First-principles data

Q: What does r2SCAN+D3 give for CdI2-type CoBr2 (remark: D3 may have made this false; in its own antiferromagnetic order)?
A: The net magnetic moment μ is 0.00 μ_B/atom.

Task: estimate the MS2 result for MnP-type CrAs (remark: in its own antiferromagnetic order).
Answer: net magnetic moment μ 0.00 μ_B/atom
When CrAs (zincblende, F-43m) is measured, the saturation moment per atom is 1.5 μB (film, 300 K, epitaxial on GaAs(001), field in plane, SQUID magnetometry).

Task: estimate the RPBE result for Cu1 Fe1 Se2 (P-42m) (remark: in its own antiferromagnetic order).
Answer: net magnetic moment μ 0.00 μ_B/atom

Q: What does AM05 give for Ba1 Mn2 P2 (I4/mmm)?
A: The net magnetic moment μ is 0.52 μ_B/atom.

Task: estimate the optB86b-vdW result for Mn1 Sn2 (I4/mcm) (remark: in its own antiferromagnetic order).
Answer: net magnetic moment μ 0.00 μ_B/atom

Q: What does B3LYP give for tolbachite (CuCl2) (C2/m) (remark: it relaxed far from the starting structure; in its own antiferromagnetic order)?
A: The net magnetic moment μ is 0.00 μ_B/atom.

Q: What does r2SCAN+rVV10 give for Cu2MnIn (Fm-3m)?
A: The net magnetic moment μ is 1.00 μ_B/atom.
Experiment gives it a saturation moment per atom of 1 μB.

Q: What does RPBE give for HfAu2 (I4/mmm)?
A: The net magnetic moment μ is 0.00 μ_B/atom.

Task: estimate the r2SCAN+rVV10 result for O2 Os1 (P4_2/mnm).
Answer: net magnetic moment μ 0.00 μ_B/atom

Q: What does r²SCAN give for anti-CdCl2-type Y2C?
A: The net magnetic moment μ is 0.09 μ_B/atom.

Task: estimate the LAK result for ScNi2 (Fd-3m).
Answer: net magnetic moment μ 0.00 μ_B/atom

Task: estimate the r2SCAN+rVV10 result for Gd(NO3)(OH)2 (P21) (remark: in its own antiferromagnetic order).
Answer: net magnetic moment μ 0.00 μ_B/atom

Task: estimate the vdW-DF2 result for LuFe2O4 (R-3m) (remark: in its own antiferromagnetic order).
Answer: net magnetic moment μ 0.00 μ_B/atom
Experimentally, it has a saturation moment per atom of 0.4143 μB (charge-ordered layered rhombohedral-derived, magnetisation).

Q: What does r2SCAN+D4 give for inverse spinel CuFe2O4 (Imma)?
A: The net magnetic moment μ is 0.14 μ_B/atom.
Experimentally, CuFe2O4 (spinel, Fd-3m) has a saturation moment per atom of 0.186 μB (0 K).

Task: estimate the r2SCAN0 result for Fe2Mo3O8 (P63mc) (remark: in its own antiferromagnetic order).
Answer: net magnetic moment μ 0.00 μ_B/atom

Task: estimate the vdW-DF3-opt2 result for C14 HfMn2.
Answer: net magnetic moment μ 0.33 μ_B/atom

Q: What does r²SCAN give for K2EuSiSe5 (P21/c)?
A: The net magnetic moment μ is 0.78 μ_B/atom.

Q: What does r2SCAN+D3 give for Br1 O1 Ti1 (Pmmn) (remark: in its own antiferromagnetic order)?
A: The net magnetic moment μ is 0.00 μ_B/atom.

Task: estimate the vdW-DF3-opt2 result for Co1 P1 S3 (C2/m).
Answer: net magnetic moment μ 0.00 μ_B/atom

Task: estimate the LAK result for Eu1 Se2 (I4/mcm).
Answer: net magnetic moment μ 2.33 μ_B/atom
In the lab, it shows a saturation moment per atom of 2.333 μB (tetragonal, single crystal, in a saturating field, 2 K, isothermal magnetisation).

Task: estimate the revPBE result for B20 CoSi.
Answer: net magnetic moment μ 0.00 μ_B/atom

Task: estimate the AM05 result for Ce1 Sn3 (Pm-3m).
Answer: net magnetic moment μ 0.00 μ_B/atom

Q: What does PBE+D3 give for B2 Nd3 Ni13 (P6/mmm) (remark: in its own antiferromagnetic order; 4f moments left out)?
A: The net magnetic moment μ is 0.00 μ_B/atom.
Experiment gives B2 Nd3 Ni13 (phase not stated) a saturation moment per atom of 0.381 μB (4.2 K, at 9 T).

Q: What does PBE give for Al2 Fe3 O12 Si3 (Ia-3d)?
A: The net magnetic moment μ is 0.20 μ_B/atom.

Q: What does optB86b-vdW give for Nowotny chimney-ladder Mn15Si26?
A: The net magnetic moment μ is 0.00 μ_B/atom.

Q: What does HSE06 give for braunite (Mn7SiO12)?
A: The net magnetic moment μ is 1.45 μ_B/atom.

Q: What does SCAN give for A-type Ce2O3 (remark: in its own antiferromagnetic order)?
A: The net magnetic moment μ is 0.00 μ_B/atom.

Task: estimate the rev-vdW-DF2 result for alpha-MnSO4 (remark: in its own antiferromagnetic order).
Answer: net magnetic moment μ 0.00 μ_B/atom

Q: What does optB86b-vdW give for hexagonal VB2?
A: The net magnetic moment μ is 0.00 μ_B/atom.

Q: What does RPBE give for α-NiS (P6_3/mmc) (remark: in its own antiferromagnetic order)?
A: The net magnetic moment μ is 0.00 μ_B/atom.

Q: What does HSEsol give for Heusler Ru2MnGe (remark: in its own antiferromagnetic order)?
A: The net magnetic moment μ is 0.00 μ_B/atom.

Q: What does OFR2 give for hexagonal close-packed Tm (remark: 4f moments left out)?
A: The net magnetic moment μ is 0.00 μ_B/atom.
Experimentally, Tm (P63/mmc) has a saturation moment per atom of 7.14 μB (low-temperature saturation magnetization).